Relaxed structures from a DFT study of vanadium (V, which isn't a vacancy) on Nb's site in LiNbO3 (R3c)

They can include metastable forms and reference structures, such as a clean host or a free molecule. Learned potentials proposed many of the starting structures, and made any amorphous part.

A periodic cell (Li16Nb15O48V, charge +3, atomic moments summing to 0.8 μB), relaxed in r2SCAN with forces of up to 0.29 eV/Å left:
80
Lattice="-5.1376 -8.8986 0 -10.2753 0 0 -5.1376 -2.9662 -9.2559" pbc="T T T"
Li -7.769 -7.464 -9.22
Li -12.787 -7.326 -9.24
Li -10.279 -3.008 -9.213
Nb -12.894 -10.287 -8.592
Nb -15.455 -6.072 -8.649
Nb -10.249 -5.94 -8.565
Nb -18.064 -10.409 -8.516
O -9.462 -10.674 -7.687
O -14.511 -10.561 -7.656
O -17.343 -8.859 -7.652
O -14.403 -7.291 -7.662
O -9.255 -7.286 -7.663
O -11.931 -6.203 -7.677
O -6.783 -6.104 -7.663
O -6.739 -2.927 -7.669
O -12.114 -8.925 -7.568
O -14.682 -4.416 -7.637
O -9.66 -4.389 -7.65
O -11.902 -2.85 -7.636
Li -10.208 -8.879 -7.027
Li -12.732 -4.557 -7.042
Li -15.431 -8.899 -6.899
Li -7.852 -4.518 -6.923
V -5.363 -3.323 -6.709
Nb -12.834 -7.409 -6.21
Nb -7.682 -7.428 -6.235
Nb -10.313 -2.92 -6.239
O -6.081 -4.303 -5.532
O -16.111 -10.295 -5.353
O -13.835 -8.772 -5.358
O -16.292 -7.582 -5.352
O -13.492 -5.81 -5.365
O -8.362 -5.847 -5.379
O -11.408 -4.255 -5.352
O -8.634 -3.165 -5.366
O -8.712 -8.742 -5.306
O -11.159 -7.668 -5.319
O -4.159 -2.53 -5.304
O -5.295 -1.827 -5.26
Li -10.244 -5.901 -4.761
Li -15.385 -5.91 -4.621
Li -7.641 -10.261 -4.484
Li -7.873 -1.506 -4.518
Nb -15.396 -8.864 -3.914
Nb -7.771 -4.453 -3.916
Nb -10.186 -8.787 -3.83
Nb -12.758 -4.575 -3.82
O -11.903 -9.125 -3.119
O -6.698 -5.781 -3.083
O -4.244 -4.608 -3.11
O -12.212 -2.917 -3.08
O -7.017 -2.896 -3.112
O -9.265 -1.345 -3.053
O -6.785 -9.09 -3.018
O -14.713 -7.334 -3.039
O -11.832 -5.913 -2.959
O -9.407 -4.62 -3.021
O -4.123 -1.294 -2.96
O -9.495 -7.297 -2.945
Li -5.126 -2.956 -2.359
Li -10.285 -2.911 -2.393
Li -12.876 -7.503 -2.273
Li -7.586 -7.421 -2.332
Nb -5.135 -5.9 -1.628
Nb -7.672 -1.507 -1.63
Nb -2.561 -1.48 -1.566
Nb -10.263 -5.978 -1.546
O -13.467 -8.829 -0.778
O -5.812 -4.37 -0.754
O -8.364 -8.837 -0.682
O -11.22 -7.299 -0.665
O -6.157 -7.258 -0.742
O -13.757 -6.131 -0.712
O -11.007 -4.402 -0.723
O -3.533 -2.86 -0.703
O -8.685 -2.837 -0.721
O -11.132 -1.667 -0.717
O -6.019 -1.673 -0.73
O -8.579 -6.035 -0.634
Li -15.377 -8.86 -0.283

A periodic cell (Li16Nb15O48V, charge +2), relaxed in r2SCAN with forces of up to 0.40 eV/Å left:
80
Lattice="-5.1376 -8.8986 0 -10.2753 0 0 -5.1376 -2.9662 -9.2559" pbc="T T T"
Li -7.888 -7.491 -9.236
Li -12.818 -7.399 -9.191
Li -10.185 -3.018 -9.208
Nb -15.565 -6.162 -8.798
Nb -17.79 -10.426 -8.689
Nb -12.787 -10.414 -8.465
Nb -10.28 -5.901 -8.542
O -9.333 -11.156 -7.752
O -14.521 -10.559 -7.653
O -17.368 -8.896 -7.668
O -12.173 -8.804 -7.65
O -9.277 -7.279 -7.672
O -14.431 -7.19 -7.672
O -11.95 -6.087 -7.657
O -9.574 -4.389 -7.65
O -11.809 -2.877 -7.675
O -6.784 -6.068 -7.64
O -14.551 -3.755 -7.626
O -6.711 -2.795 -7.524
Li -15.402 -8.905 -6.891
Li -12.778 -4.422 -6.903
Li -7.67 -4.415 -6.944
Li -10.363 -8.742 -6.848
Nb -12.875 -7.37 -6.234
Nb -7.71 -7.4 -6.239
Nb -10.263 -2.941 -6.23
V -5.14 -2.971 -6.044
O -16.105 -10.313 -5.359
O -10.903 -10.347 -5.411
O -8.72 -8.773 -5.389
O -13.857 -8.746 -5.375
O -16.316 -7.595 -5.367
O -11.187 -7.591 -5.353
O -13.548 -5.809 -5.372
O -8.372 -5.856 -5.338
O -11.325 -4.281 -5.344
O -6.051 -4.255 -5.348
O -8.602 -3.158 -5.323
O -13.925 -3.071 -5.21
Li -10.309 -5.908 -4.769
Li -12.865 -10.37 -4.667
Li -7.692 -10.351 -4.611
Li -15.394 -5.942 -4.604
Nb -10.276 -8.944 -3.966
Nb -15.415 -8.888 -3.925
Nb -12.838 -4.473 -3.874
Nb -7.715 -4.446 -3.919
O -11.94 -9.106 -3.101
O -9.264 -1.353 -3.069
O -6.812 -9.102 -3.039
O -9.541 -7.376 -3.044
O -14.757 -7.348 -3.037
O -11.868 -5.847 -3.024
O -6.73 -5.808 -3.042
O -4.239 -4.656 -2.991
O -9.4 -4.606 -3.002
O -12.162 -2.917 -3.024
O -7.011 -2.92 -3.04
O -4.145 -1.346 -3.024
Li -10.28 -2.895 -2.508
Li -12.892 -7.475 -2.417
Li -7.62 -7.473 -2.284
Li -5.123 -2.99 -2.292
Nb -10.154 -6.036 -1.735
Nb -5.174 -5.926 -1.588
Nb -7.688 -1.506 -1.631
Nb -2.589 -1.48 -1.599
O -13.481 -8.825 -0.827
O -8.358 -8.842 -0.695
O -11.207 -7.355 -0.735
O -6.177 -7.298 -0.716
O -8.627 -6.075 -0.699
O -11.076 -4.508 -0.7
O -5.835 -4.39 -0.711
O -3.567 -2.852 -0.729
O -8.734 -2.806 -0.687
O -11.159 -1.665 -0.705
O -6.022 -1.66 -0.73
O -13.822 -6.189 -0.615
Li -15.42 -8.901 -0.134

A periodic cell (Li38Nb37O114V), relaxed in r2SCAN:
190
Lattice="7.7065 10.3818 4.6279 12.8441 -1.4831 -4.6279 -5.1376 11.8649 -4.6279" pbc="T T T"
Li 7.705 10.382 -9.134
O 8.341 8.975 -7.614
O 6.175 10.537 -7.615
O 8.607 11.632 -7.612
Li 5.185 8.935 -6.937
Li 10.224 8.918 -6.938
Li 7.722 13.297 -6.936
Nb 10.274 5.929 -6.237
Nb 2.567 10.385 -6.237
V 7.705 10.383 -6.156
Nb 10.28 14.832 -6.237
O 12.161 3.023 -5.359
O 9.288 4.57 -5.358
O 6.824 5.763 -5.358
O 11.952 5.756 -5.356
O 4.49 7.493 -5.362
O 9.592 7.479 -5.363
O 1.577 9.018 -5.358
O 11.816 9.042 -5.362
O 6.783 9.127 -5.392
O -0.894 10.205 -5.357
O 4.25 10.203 -5.361
O 9.252 10.211 -5.389
O 7.08 11.806 -5.389
O 1.883 11.918 -5.358
O 12.148 11.929 -5.36
O 4.146 13.456 -5.36
O 9.275 13.466 -5.365
O 6.812 14.612 -5.36
O 11.948 14.658 -5.356
O 9.59 16.373 -5.358
O 11.852 17.919 -5.359
Li 10.276 2.958 -4.614
Li 2.581 7.42 -4.622
Li 7.722 7.442 -4.64
Li 12.836 7.425 -4.622
Li 5.148 11.846 -4.637
Li -0.007 11.871 -4.613
Li 10.253 11.867 -4.635
Li 7.704 16.304 -4.622
Li 12.853 16.319 -4.613
Nb 10.307 -0.032 -3.89
Nb 7.705 4.447 -3.918
Nb 12.839 4.445 -3.916
Nb -0.001 8.906 -3.916
Nb 5.121 8.911 -3.922
Nb 10.274 8.879 -3.923
Nb -2.613 13.338 -3.89
Nb 12.848 13.348 -3.919
Nb 2.568 13.351 -3.919
Nb 7.726 13.357 -3.923
Nb 10.284 17.796 -3.915
Nb 15.427 17.84 -3.891
O 6.141 7.547 -3.073
O 8.588 8.722 -3.058
O 5.83 10.447 -3.056
O 10.944 10.444 -3.075
O 8.703 11.975 -3.058
O 6.035 13.154 -3.075
O 8.607 -0.188 -3.039
O 5.82 1.539 -3.047
O 10.966 1.538 -3.04
O 3.563 3.09 -3.045
O 8.701 3.083 -3.041
O 13.828 3.082 -3.041
O 6.031 4.272 -3.048
O 11.167 4.269 -3.038
O 3.253 5.998 -3.048
O 8.394 5.988 -3.043
O 13.523 5.991 -3.042
O 0.996 7.541 -3.042
O 11.252 7.535 -3.036
O -1.676 8.73 -3.04
O 3.467 8.735 -3.037
O 13.729 8.716 -3.049
O 0.685 10.441 -3.037
O 16.095 10.439 -3.044
O -1.58 11.982 -3.041
O 3.56 11.985 -3.045
O 13.835 11.985 -3.048
O 0.89 13.17 -3.041
O 11.167 13.171 -3.047
O 16.308 13.167 -3.048
O -1.896 14.886 -3.038
O 3.255 14.887 -3.048
O 8.401 14.875 -3.037
O 13.531 14.89 -3.04
O 0.993 16.438 -3.048
O 6.138 16.431 -3.049
O 11.27 16.433 -3.038
O 16.41 16.445 -3.039
O 3.464 17.616 -3.045
O 8.601 17.613 -3.043
O 13.736 17.623 -3.041
O 10.969 19.332 -3.039
Li 7.707 1.476 -2.307
Li 0.002 5.932 -2.302
Li 5.141 5.938 -2.312
Li 10.273 5.924 -2.295
Li 15.414 5.933 -2.301
Li 2.564 10.39 -2.295
Li 7.709 10.381 -2.326
Li 12.839 10.381 -2.312
Li -0.005 14.835 -2.307
Li 5.143 14.826 -2.313
Li 10.286 14.832 -2.296
Li 15.42 14.834 -2.307
Li 7.707 19.281 -2.302
Nb -0.006 2.96 -1.603
Nb 5.13 2.957 -1.596
Nb 10.27 2.953 -1.612
Nb 2.562 7.408 -1.599
Nb 7.706 7.418 -1.615
Nb 12.855 7.414 -1.599
Nb 17.991 7.414 -1.603
Nb -0.009 11.877 -1.612
Nb 5.141 11.865 -1.615
Nb 10.274 11.864 -1.615
Nb 15.426 11.863 -1.596
Nb 2.565 16.326 -1.597
Nb 7.704 16.325 -1.599
Nb 12.859 16.317 -1.611
Nb 5.135 20.774 -1.603
O 1.879 0.057 -0.716
O 4.141 1.606 -0.726
O 1.665 2.779 -0.712
O 6.817 2.785 -0.732
O 4.453 4.51 -0.732
O 9.602 4.499 -0.728
O 1.578 6.047 -0.726
O 6.71 6.058 -0.74
O 11.855 6.052 -0.73
O 4.245 7.244 -0.733
O 9.381 7.235 -0.734
O 14.524 7.244 -0.725
O 1.883 8.955 -0.73
O 7.022 8.958 -0.736
O 12.156 8.955 -0.735
O 17.313 8.952 -0.714
O 4.143 10.507 -0.735
O 9.283 10.501 -0.736
O 14.419 10.501 -0.732
O 19.563 10.498 -0.717
O 1.663 11.684 -0.726
O 6.816 11.689 -0.734
O 11.95 11.682 -0.74
O 17.089 11.683 -0.724
O 4.46 13.408 -0.741
O 9.596 13.406 -0.736
O 14.732 13.41 -0.733
O 6.719 14.949 -0.735
O 1.571 14.951 -0.733
O 11.854 14.964 -0.728
O 4.248 16.136 -0.731
O 9.382 16.14 -0.729
O 1.889 17.857 -0.726
O 7.017 17.857 -0.726
O 4.143 19.415 -0.715
O 1.678 20.593 -0.716
Li 2.57 4.439 0.015
Li 7.708 4.45 0.007
Li 5.138 8.904 0.012
Li 10.274 8.897 0.012
Li 15.423 8.906 0.015
Li 2.569 13.348 0.007
Li 7.711 13.348 0.012
Li 12.845 13.35 0.007
Li 5.129 17.803 0.015
Nb 5.138 5.932 0.705
Nb 10.277 5.932 0.709
Nb 2.568 10.382 0.709
Nb 7.707 10.382 0.705
Nb 12.845 10.382 0.705
Nb 5.138 14.831 0.705
Nb 10.277 14.833 0.709
O 3.459 5.753 1.582
O 5.824 7.474 1.583
O 10.958 7.47 1.587
O 3.56 9.023 1.588
O 8.7 9.019 1.582
O 13.838 9.017 1.582
O 6.03 10.203 1.582
O 11.167 10.205 1.583
O 8.392 11.923 1.583
O 6.13 13.466 1.583
O 8.603 14.651 1.587
O 5.825 16.374 1.582
Li 7.71 7.414 2.335
Li 5.136 11.864 2.336
Li 10.277 11.868 2.336

A periodic cell (Li38Nb37O114V, charge +2), relaxed in r2SCAN with forces of up to 0.13 eV/Å left:
190
Lattice="7.7065 10.3818 4.6279 12.8441 -1.4831 -4.6279 -5.1376 11.8649 -4.6279" pbc="T T T"
O 8.274 8.987 -7.671
O 6.15 10.544 -7.657
O 8.804 11.561 -7.336
Li 5.095 8.878 -6.972
Li 10.17 8.969 -7.028
Li 7.732 13.396 -6.872
Nb 10.284 5.987 -6.263
V 7.352 10.458 -6.319
Nb 2.562 10.375 -6.232
Nb 10.278 14.854 -6.238
O 9.199 10.815 -6.126
O 12.161 3.031 -5.355
O 9.287 4.618 -5.356
O 6.83 5.774 -5.357
O 4.498 7.506 -5.361
O 9.583 7.591 -5.399
O 6.806 9.146 -5.38
O 11.754 9.08 -5.359
O -0.885 10.204 -5.361
O 4.257 10.198 -5.37
O 6.921 11.842 -5.41
O 1.899 11.924 -5.363
O 12.15 11.939 -5.374
O 4.135 13.463 -5.364
O 9.245 13.511 -5.368
O 6.81 14.616 -5.365
O 11.949 14.663 -5.351
O 9.594 16.388 -5.352
O 11.853 17.917 -5.35
O 11.931 5.789 -5.337
O 1.576 9.018 -5.346
Li 10.265 11.953 -4.659
Li 10.285 3.017 -4.64
Li 2.571 7.403 -4.625
Li 12.891 7.418 -4.633
Li 7.715 7.47 -4.636
Li 0.069 11.82 -4.636
Li 5.081 11.864 -4.578
Li 7.702 16.311 -4.608
Li 12.856 16.326 -4.616
Nb -2.33 13.372 -4.066
Nb 10.215 0.094 -3.992
Nb 7.763 4.476 -3.954
Nb 12.836 4.455 -3.908
Nb 10.345 8.756 -3.864
Nb 0.005 8.909 -3.91
Nb 5.095 8.921 -3.908
Nb 2.573 13.356 -3.909
Nb 7.703 13.372 -3.911
Nb 12.843 13.368 -3.931
Nb 10.287 17.779 -3.894
Nb 15.397 17.831 -3.9
O 5.822 1.554 -3.081
O 8.706 3.088 -3.06
O 6.04 4.305 -3.06
O 3.248 6.002 -3.052
O 6.156 7.571 -3.086
O 8.603 8.74 -3.098
O 13.704 8.698 -3.058
O 10.897 10.43 -3.145
O -1.519 11.961 -3.107
O 8.693 11.956 -3.115
O 6.022 13.166 -3.056
O 11.165 13.167 -3.068
O 1.001 16.441 -3.061
O 8.607 -0.178 -3.047
O 10.983 1.537 -3.044
O 3.561 3.082 -3.047
O 13.839 3.091 -3.044
O 11.162 4.265 -3.039
O 8.414 5.996 -3.048
O 13.532 5.987 -3.021
O 11.255 7.444 -2.98
O 0.985 7.539 -3.034
O 3.454 8.74 -3.027
O -1.686 8.755 -3.042
O 0.697 10.434 -3.024
O 16.089 10.437 -3.041
O 5.814 10.454 -3.049
O 3.556 11.991 -3.039
O 13.836 11.985 -3.042
O 0.889 13.177 -3.044
O 16.31 13.174 -3.043
O -1.861 14.886 -3.041
O 3.256 14.893 -3.047
O 8.387 14.867 -3.02
O 13.534 14.887 -3.034
O 6.137 16.434 -3.036
O 11.265 16.42 -3.023
O 16.41 16.46 -3.028
O 3.465 17.624 -3.04
O 8.605 17.612 -3.027
O 13.703 17.617 -3.049
O 10.961 19.337 -3.034
Li 7.7 1.472 -2.302
Li -0.005 5.926 -2.3
Li 15.432 5.927 -2.303
Li 5.138 5.993 -2.332
Li 2.565 10.395 -2.279
Li 7.704 10.38 -2.344
Li 12.815 10.371 -2.336
Li 5.135 14.835 -2.298
Li 10.285 14.82 -2.287
Li 15.429 14.848 -2.327
Li 0.029 14.851 -2.286
Li 7.704 19.289 -2.299
Li 10.267 5.876 -2.228
Nb 5.217 3.069 -1.696
Nb -0.018 2.962 -1.596
Nb 10.262 2.959 -1.602
Nb 2.555 7.4 -1.596
Nb 7.709 7.433 -1.617
Nb 12.901 7.4 -1.557
Nb 17.977 7.41 -1.606
Nb 10.259 11.849 -1.643
Nb -0.008 11.887 -1.612
Nb 5.143 11.871 -1.595
Nb 15.366 11.869 -1.637
Nb 2.569 16.331 -1.596
Nb 7.693 16.332 -1.584
Nb 12.862 16.319 -1.601
Nb 5.134 20.768 -1.593
O 4.209 1.596 -0.764
O 6.708 6.069 -0.756
O 11.944 11.647 -0.784
O 1.882 0.067 -0.69
O 6.821 2.798 -0.747
O 4.446 4.499 -0.738
O 9.605 4.505 -0.727
O 1.56 6.05 -0.723
O 11.876 6.053 -0.699
O 4.243 7.234 -0.743
O 9.382 7.235 -0.734
O 14.56 7.256 -0.701
O 12.164 8.947 -0.734
O 1.889 8.954 -0.727
O 7.025 8.967 -0.743
O 17.314 8.956 -0.716
O 4.131 10.516 -0.723
O 9.277 10.497 -0.748
O 14.437 10.502 -0.727
O 19.581 10.481 -0.703
O 1.647 11.681 -0.716
O 6.819 11.697 -0.729
O 17.1 11.705 -0.736
O 4.466 13.415 -0.72
O 9.604 13.39 -0.745
O 14.741 13.413 -0.737
O 1.568 14.954 -0.736
O 6.718 14.957 -0.708
O 11.859 14.963 -0.722
O 4.246 16.143 -0.718
O 9.377 16.128 -0.722
O 1.874 17.852 -0.736
O 7.012 17.861 -0.711
O 4.142 19.421 -0.711
O 1.675 20.578 -0.749
O 1.636 2.749 -0.632
Li 2.548 4.467 0.022
Li 7.716 4.468 0.024
Li 5.134 8.906 0.001
Li 10.271 8.9 0.016
Li 15.431 8.897 0.032
Li 7.715 13.348 0.014
Li 12.833 13.331 -0.047
Li 2.574 13.354 -0.009
Li 5.118 17.812 0.011
Li 2.563 22.179 -0.011
Nb 5.144 5.938 0.703
Nb 10.282 5.941 0.723
Nb 2.561 10.376 0.715
Nb 7.706 10.385 0.707
Nb 12.834 10.381 0.702
Nb 5.139 14.846 0.716
Nb 10.275 14.833 0.706
O 3.461 5.751 1.579
O 5.816 7.477 1.575
O 10.957 7.481 1.598
O 3.553 9.019 1.591
O 8.706 9.033 1.59
O 13.841 9.03 1.587
O 6.029 10.202 1.575
O 11.168 10.215 1.59
O 8.387 11.928 1.591
O 6.129 13.481 1.611
O 8.617 14.635 1.611
O 5.81 16.398 1.61
Li 10.267 11.863 2.238
Li 7.702 7.423 2.329
Li 5.133 11.854 2.279

A periodic cell (Li38Nb37O114V, charge +4), relaxed in r2SCAN with forces of up to 0.15 eV/Å left:
190
Lattice="7.7065 10.3818 4.6279 12.8441 -1.4831 -4.6279 -5.1376 11.8649 -4.6279" pbc="T T T"
O 8.347 8.996 -7.666
O 5.988 10.376 -7.659
O 8.622 11.789 -7.577
Li 10.287 8.831 -7.085
Li 7.685 13.489 -6.999
Li 4.927 8.754 -6.933
V 7.296 9.973 -6.667
Nb 10.295 5.978 -6.257
Nb 2.554 10.366 -6.254
Nb 10.3 14.869 -6.261
O 8.801 11.232 -6.239
O 7.546 11.56 -5.589
O 6.716 8.95 -5.474
O 9.277 4.613 -5.369
O 4.446 7.472 -5.366
O 9.585 7.591 -5.416
O 11.732 9.077 -5.36
O -0.884 10.209 -5.356
O 4.247 10.181 -5.386
O 1.893 11.924 -5.364
O 12.149 11.952 -5.363
O 4.13 13.438 -5.357
O 6.83 14.511 -5.395
O 11.975 14.667 -5.363
O 9.586 16.388 -5.365
O 11.855 17.912 -5.353
O 12.156 3.018 -5.349
O 6.82 5.762 -5.349
O 11.93 5.783 -5.333
O 1.568 9.018 -5.347
O 9.309 13.537 -5.33
Li 10.288 3.046 -4.661
Li 0.079 11.796 -4.662
Li 2.552 7.381 -4.62
Li 7.729 7.412 -4.607
Li 12.913 7.406 -4.636
Li 7.684 16.319 -4.639
Li 12.803 16.309 -4.63
Li 4.945 11.833 -4.501
Li 10.362 12.035 -4.511
Nb 10.148 0.129 -4.072
Nb -2.318 13.393 -4.083
Nb 7.759 4.458 -3.953
Nb 15.33 17.658 -4.047
Nb 12.842 4.459 -3.914
Nb 10.348 8.742 -3.853
Nb 0.024 8.899 -3.92
Nb 5.071 8.886 -3.914
Nb 2.527 13.331 -3.935
Nb 7.787 13.425 -3.897
Nb 12.85 13.395 -3.941
Nb 10.26 17.757 -3.912
O 6.063 13.092 -3.158
O 8.586 -0.19 -3.065
O 5.82 1.552 -3.086
O 8.717 3.075 -3.058
O 13.868 3.108 -3.051
O 6.041 4.293 -3.061
O 8.412 5.983 -3.055
O 6.143 7.556 -3.088
O -1.679 8.705 -3.059
O 8.589 8.732 -3.126
O 13.708 8.693 -3.065
O 5.817 10.446 -3.121
O 10.896 10.426 -3.149
O 16.091 10.437 -3.06
O 8.736 11.971 -3.108
O 13.83 11.981 -3.055
O 0.851 13.17 -3.055
O 11.194 13.178 -3.052
O 16.309 13.162 -3.071
O 3.259 14.88 -3.051
O 1.008 16.438 -3.068
O 6.151 16.412 -3.05
O 10.905 19.334 -3.05
O 10.969 1.462 -3.02
O 3.555 3.077 -3.031
O 11.178 4.222 -3.035
O 3.246 5.995 -3.05
O 13.53 5.991 -3.034
O 11.25 7.426 -2.976
O 0.992 7.536 -3.038
O 3.441 8.74 -3.028
O 0.642 10.461 -3.034
O -1.672 11.988 -2.996
O 3.537 11.996 -3.049
O -1.853 14.9 -3.047
O 8.428 14.891 -2.996
O 13.552 14.903 -3.043
O 11.28 16.425 -3.035
O 16.397 16.472 -3.042
O 3.473 17.616 -3.048
O 8.592 17.606 -3.026
O 13.726 17.627 -3.048
Li 7.707 10.383 -2.394
Li 7.684 1.467 -2.317
Li 0 5.919 -2.308
Li 15.423 5.933 -2.326
Li 5.141 5.989 -2.333
Li 2.542 10.393 -2.276
Li 12.791 10.359 -2.348
Li 5.176 14.783 -2.343
Li 15.446 14.825 -2.313
Li 0.02 14.865 -2.298
Li 7.706 19.288 -2.315
Li 10.273 5.847 -2.232
Li 10.31 14.828 -2.247
Nb 5.208 3.063 -1.699
Nb 15.318 11.864 -1.68
Nb 2.618 16.251 -1.662
Nb 10.252 2.923 -1.607
Nb -0.02 2.96 -1.598
Nb 2.564 7.395 -1.598
Nb 7.714 7.428 -1.625
Nb 12.896 7.4 -1.565
Nb 17.962 7.399 -1.618
Nb 10.26 11.842 -1.621
Nb -0.027 11.891 -1.599
Nb 5.158 11.856 -1.623
Nb 7.688 16.345 -1.57
Nb 12.851 16.291 -1.587
Nb 5.153 20.769 -1.607
O 6.828 2.793 -0.752
O 6.712 6.066 -0.762
O 7.027 8.961 -0.757
O 11.958 11.65 -0.787
O 6.83 11.688 -0.758
O 4.494 13.418 -0.773
O 1.911 0.079 -0.723
O 4.234 1.58 -0.748
O 1.641 2.755 -0.656
O 4.452 4.494 -0.738
O 9.628 4.471 -0.721
O 1.555 6.05 -0.731
O 11.873 6.04 -0.709
O 4.249 7.229 -0.748
O 9.38 7.215 -0.735
O 14.554 7.242 -0.715
O 12.163 8.946 -0.744
O 1.891 8.959 -0.74
O 17.296 8.958 -0.749
O 4.14 10.521 -0.743
O 9.291 10.483 -0.745
O 14.44 10.492 -0.737
O 19.568 10.474 -0.694
O 1.63 11.679 -0.721
O 17.086 11.727 -0.746
O 9.605 13.386 -0.731
O 14.744 13.407 -0.748
O 11.855 14.94 -0.721
O 1.588 14.951 -0.746
O 6.719 14.95 -0.72
O 9.373 16.123 -0.713
O 4.247 16.153 -0.723
O 1.863 17.839 -0.748
O 7.002 17.872 -0.712
O 4.145 19.436 -0.701
O 1.672 20.58 -0.741
Li 2.548 4.478 0.006
Li 7.719 4.471 -0.016
Li 5.137 8.903 -0.015
Li 10.277 8.891 0.009
Li 15.411 8.872 0.019
Li 2.599 13.333 -0.036
Li 7.712 13.337 0.008
Li 12.837 13.318 -0.047
Li 5.146 17.822 0.017
Nb 5.158 5.939 0.696
Nb 10.298 5.93 0.717
Nb 2.559 10.37 0.705
Nb 7.703 10.375 0.689
Nb 12.835 10.382 0.695
Nb 5.149 14.831 0.71
Nb 10.265 14.826 0.718
O 3.473 5.767 1.573
O 5.825 7.477 1.575
O 10.961 7.472 1.594
O 3.557 9.015 1.576
O 8.704 9.032 1.591
O 13.824 9.025 1.588
O 6.035 10.191 1.569
O 11.166 10.206 1.574
O 8.37 11.915 1.594
O 6.123 13.464 1.604
O 8.604 14.631 1.611
O 5.802 16.382 1.612
Li 7.716 7.428 2.237
Li 5.129 11.838 2.211
Li 10.254 11.848 2.209
Li 7.738 10.349 4.269
